HfMoO4 (space group P21) by r2SCAN meta-GGA => mean distance from the Mo site to its 7 nearest neighbours 2.091 Å
ordered InP0.5As0.5 (space group P-4m2), -2% uniaxial strain parallel to [001] by DFT (PBEsol) => mean transverse strain 0.744 %
AuBiH4 (space group Cmmm) by optB88-vdW => volume 13 Å³ per atom
ordered Ge0.25Si0.75O2 (space group C2), +1.6% [010] uniaxial strain, lateral dimensions fixed by DFT (PBEsol) => mean electron effective mass 0.61 electron masses
greenockite (cadmium monosulfide) by RPBE => calculated band gap 1.4 eV [observed: band gap = 2.4 eV (greenockite)]
α-germanium(II) telluride (space group R3m), +1.6% (11-20) biaxial strain, out-of-plane dimension fixed by revPBE+SOC => calculated smallest direct gap 0.579 eV
VRu2IrO8 (space group Imm2), under 10 GPa by revPBE => density of states within about 0.4 eV of the Fermi level 0.514 states/eV per atom
V2Se5 (space group Cmmm) by DFT (PBE) => largest spin moment on one atom 0.767 μB
rock-salt yttrium monoarsenide (space group Fm-3m) by DFT (PBEsol) => volume 24 Å³ per atom [observed: volume = 24.21 Å³/atom (diffraction)]
ordered Ga1.5Al0.5O3 (space group Cm), +1.6% (001) biaxial strain, out-of-plane dimension fixed by DFT (PBEsol) => energy relative to the unstrained cell 6.165 meV/atom, mean in-plane stress, positive in tension 6.238 GPa
NbPI (space group P-6m2), on the lattice of NbPBr by PBE+D3(BJ) => calculated band gap 0.0 eV
ordered MgSe0.25Te0.75 (space group Pmm2) by PET-OMAD-S+D3(BJ) (machine-learned potential) => volume 30 Å³ per atom
ordered In0.5Al0.5N (space group P3m1), -1.5% uniaxial strain parallel to [0001] by DFT (PBEsol) => calculated smallest direct gap 1.046 eV [observed: In0.5Al0.5N (alloy, wurtzite, P63mc): optical gap = 2.56 eV (film, sputtered on sapphire, degenerate n-type 10^20-10^21 cm-3, Burstein-Moss shifted)]
WMoO5 (space group C2/m), ordered, space group C2/m, 86% unlike pairs by r2SCAN meta-GGA (remark: doubtful: it includes the strain energy of another functional's geometry) => formation energy -2.2 eV per atom
Ir7Ni (space group C2/m), +2.4% biaxial strain in the (100) plane by PET-OMat-S (machine-learned potential) => volume 15 Å³ per atom
shandite-type Rh3Pb2S2, -1% biaxial strain parallel to (0001) by MACE-MPA-0 (machine-learned potential) => volume 19 Å³ per atom
Co2Pd (space group P-3m1), -2% biaxial strain parallel to (0001) by MEAM (force field) (remark: without LO-TO splitting) => highest zone-center phonon frequency 297 cm⁻¹
Sr4ScNbO8 (space group C2/m), -0.5% uniaxial strain along [010] by DFT (PBE) => lattice constant a 13.42 Å, lattice constant b 4.027 Å, lattice constant c 8.124 Å, density 4.893 g/cm³, mean distance to the nearest neighbour 2.146 Å, shortest distance from Sr to its first shell of neighbours 2.401 Å
LaZn2 (space group P6/mmm) by DFT (PBEsol) => density of states within about 0.2 eV of the Fermi level 0.788 states/eV per atom, mean Fermi velocity 4.264 10⁵ m/s
La2YAl3O9 (space group P-3m1), +1.6% uniaxial strain parallel to [11-20] by AM05 => mean electron effective mass 0.51 electron masses
xenotime-type lutetium(III) phosphate, under 5 GPa by DFT (PBEsol) => lattice constant a 6.713 Å, lattice constant c 5.917 Å, density 6.723 g/cm³, mean distance to the nearest neighbour 1.653 Å, shortest distance from O to its first shell of neighbours 1.541 Å, longest distance from O to its first shell of neighbours 1.541 Å [observed: LuPO4 (I41/amd) at ambient pressure: a = 6.792, c = 5.954 Å (diffraction), density = 6.5 g/cm³ (single crystal, Ce-activated)]
laitakarite (Bi4Se3), +2% biaxial strain parallel to (11-20) by PET-OMat-S+D3(BJ) (machine-learned potential) => volume 30 Å³ per atom [observed: unstrained Bi4Se3 (R-3m): volume = 30.08 Å³/atom (diffraction)]
AlB2-type ZrB2 (space group P6/mmm) by PET-OMAD-S (machine-learned potential) => bulk modulus 221 GPa [observed: bulk modulus = 215 GPa (AlB2 type)]
fcc titanium by DFT-LDA => volume 16 Å³ per atom [observed: Ti (P63/mmc): volume = 17.64 Å³/atom (diffraction)]
tetragonal potassium chlorostannate, +2.4% biaxial strain parallel to (001) by PET-OMAD-S (machine-learned potential) => volume 28 Å³ per atom [observed: unstrained K2SnCl6 (P4/mnc): volume = 27.61 Å³/atom (diffraction)]
Hf5WN6 (space group P4/mmm) by WC => density of states within about 0.4 eV of the Fermi level 0.371 states/eV per atom
BiSbTe3, 2D sheet by HSE03 (remark: doubtful) => electron affinity 4.5 eV
In2AlNAs2 (space group Cm) by PET-OMAD-S (machine-learned potential) => elastic Debye temperature 302.4 K
AlB3N4 (space group Imm2), under 1.5 GPa by PBE+D3(BJ) (remark: doubtful) => mean electron effective mass 0.86 electron masses
In2AlPAs2 (space group Cm), under 4 GPa by DFT (PBEsol) => mean electron effective mass 0.06 electron masses
ordered In0.5Ga1.5O3 (space group R3), -1.2% biaxial strain parallel to (0001) by DFT (PBEsol) => energy relative to the unstrained cell 4.231 meV/atom, mean in-plane stress, positive in tension -5.180 GPa
ordered Mg0.5Zn0.5HfO3 (space group R3) by HSE06@PBE => calculated band gap 6.4 eV